First-principles data

## YNbSi in I4/mmm
PET-OMat-S (machine-learned potential) results
remark: without LO-TO splitting
highest Γ-point phonon frequency: 294 cm^-1

## K₂NbCl₂Br₄ in C2/m
GGA-PBEsol results
remark: without LO-TO splitting
highest Γ-point phonon frequency: 331 cm^-1

## V₄Cr₅ in I4/mmm
PET-OMat-S (machine-learned potential) results
remark: without LO-TO splitting
highest Γ-point phonon frequency: 316 cm^-1

## NbMo in Fd-3m
GGA-PBEsol results
remark: without LO-TO splitting
highest Γ-point phonon frequency: 259 cm^-1

## Ti₂WCu in P4/mmm
GGA-PBEsol results
remark: without LO-TO splitting
highest Γ-point phonon frequency: 299 cm^-1

## Sr₂Nb₂O₇ in C2/m
SevenNet-0 (machine-learned potential) results
remark: without LO-TO splitting
highest Γ-point phonon frequency: 820 cm^-1
experimental value: Sr2Nb2O7 (Cmc21): highest zone-centre phonon = 864.9 cm⁻¹ (300 K, Raman scattering)

## La₂Pd₆In in P-3m1
PET-MAD-S 1.6 (machine-learned potential) results
remark: without LO-TO splitting
highest Γ-point phonon frequency: 219 cm^-1

## Zr₆In₂N in Fm-3m
GGA-PBEsol results
remark: without LO-TO splitting
highest Γ-point phonon frequency: 471 cm^-1